DFT results

Crystal, Space group, Case, Method, Remark, Highest zone-center phonon frequency [cm-1], experiment
ordered GaP0.6Sb0.4, I-4m2, -, DFT (r2SCAN), without LO-TO splitting, 356, -
CaGaH5, P21, +3% biaxial strain in the (001) plane, hybrid DFT (HSE06), without LO-TO splitting, 1942, -
B4P2AsSb, P3m1, -, DFT (PBEsol), without LO-TO splitting, 781, -
Sc3Zn2Ga intermetallic, P-3m1, -1.6% equibiaxial strain in (0001), DFT (PBEsol), without LO-TO splitting, 251, -
TaNbRu3 intermetallic, Cmcm, -, hybrid DFT (HSE06), without LO-TO splitting, 292, -
CoGe (cobalt germanide), Pnma, "biaxially strained by -3% in the (010) plane, cell otherwise fixed", DFT (PBEsol), without LO-TO splitting, 346, -
V4GaC2As, P-6m2, -, DFT (PBEsol), without LO-TO splitting, 693, -
NbCuNi6 intermetallic, Cmmm, -2% equibiaxial strain in (001), PET-OMAD-S (machine-learned potential), without LO-TO splitting, 298, -
VTaP2 (vanadium tantalum phosphide), P-3m1, with the lattice vectors of VWP2, DFT (PBEsol), without LO-TO splitting, 451, -
tetragonal SrCuO2, -, "biaxially strained by +1.6% in the (001) plane, cell otherwise fixed", PET-OMAD-S (machine-learned potential), without LO-TO splitting, 449, "unstrained SrCuO2 (Cmcm): highest zone-centre phonon = 580 cm⁻¹ (single crystal, polarized far-infrared reflectivity fit)"
Ta2IrCo3 intermetallic, R-3m, -, DFT (r2SCAN), "doubtful: the cells may be in different spin or electronic states, so their differences needn't come from the stated change; without LO-TO splitting", 360, -
Zr3W3Ge2Si, P-62m, -, DFT (r2SCAN), without LO-TO splitting, 426, -